formula, space group, system, functional, remark, computed band gap [eV], measured
monoclinic GaAl₅Sb₆, Pm, +2.25% shear strain between [010] and [100], HSE06@PBE, -, 1.4, -
LaVO3, R-3c, on the lattice of LaNiO3, AM05, -, 0.0, "unstrained LaVO3 (Pnma): optical gap 1.0 eV (indirect absorption edge, approximate)"
KTiAsCl2, P-6m2, -, GW (G0W0 from PBE), -, 1.1, -
Sc2Ta2GaAs, F222, "+1.6% biaxial strain in the (010) plane, other dimensions held", GGA-PBE, -, 0.0, -
orthorhombic TiMoSi₄, Amm2, -2.4% biaxial strain in the (100) plane, SCAN, -, 0.0, -
tetragonal HfZrGeTiO₈, I4̄, on the lattice of HfZrGeSiO8, GGA-PBEsol, -, 3.4, -
cubic Cs₂MoNaF₆, Fm3̄m, -2.4% biaxial strain in the (111) plane, HSE06@PBE, -, 4.3, -
W2MoSi6, C222, "-1.5% uniaxial strain along [001], other dimensions held", GGA-PBE, -, 0.0, -
tetragonal CdSnO₂, P4mm, at 3 GPa, r2SCAN+D3(BJ), -, 0.4, -
InAl2N3, Immm, -, GGA-PBE, -, 2.4, -
WSSe, -, "nanosheet, -0.75% uniaxial strain along a shortest lattice vector", WC, -, 1.8, -
monoclinic SnGeSi₂O₈, Pm, at 5 GPa, GW (G0W0 from PBE), -, 4.4, -
orthorhombic NbW, Cmme, -, PW91, -, 0.0, -
ScInGa2O6, R3, -, WC, -, 2.7, -
In3P2As, P3m1, -, HSE06@PBE, -, 0.8, -
monoclinic SiGe₂N₄, P2₁/m, at 8 GPa, PBEsol+D3, -, 3.3, -
monoclinic Be₂Zn₂STe₃, Cm, -, GGA-PBEsol, -, 1.2, -
orthorhombic ordered Zr₀.₂₅Ti₀.₇₅Se₂, C222, -, GFN1-xTB (tight binding), -, 0.0, -
Zn2PCl, P3m1, +1.5% biaxial strain in the (0001) plane, rSCAN, -, 0.0, -
orthorhombic BTO (BaTiO₃), Amm2, -, GGA-PBE, -, 2.3, BaTiO3 (P4mm): band gap 3.3 eV (n-type)
monoclinic indium monotelluride (InTe), C2/m, +0.75% biaxial strain in the (001) plane, HSE06@PBE, "doubtful: the step to a band edge, which was taken from another method's bands, may not hold here", 0.5, "unstrained InTe (I4/mcm): band gap 0.22 eV (polycrystal, optical absorption)"
ZrHfS4, P-4m2, -, PBE0@PBE, -, 2.5, -
hexagonal silicon dioxide (SiO₂), P6₂22, "-4.5% uniaxial strain along [1-100], other dimensions held", HSE06@PBE, -, 7.5, "unstrained SiO2 (quartz, P3121): band gap 9.0 eV (approximate)"
InGa3N4, P3m1, -, GGA-PBE, -, 0.4, "In0.25Ga0.75N (alloy, wurtzite, P63mc): band gap 2.71 eV (film, spectroscopic ellipsometry)"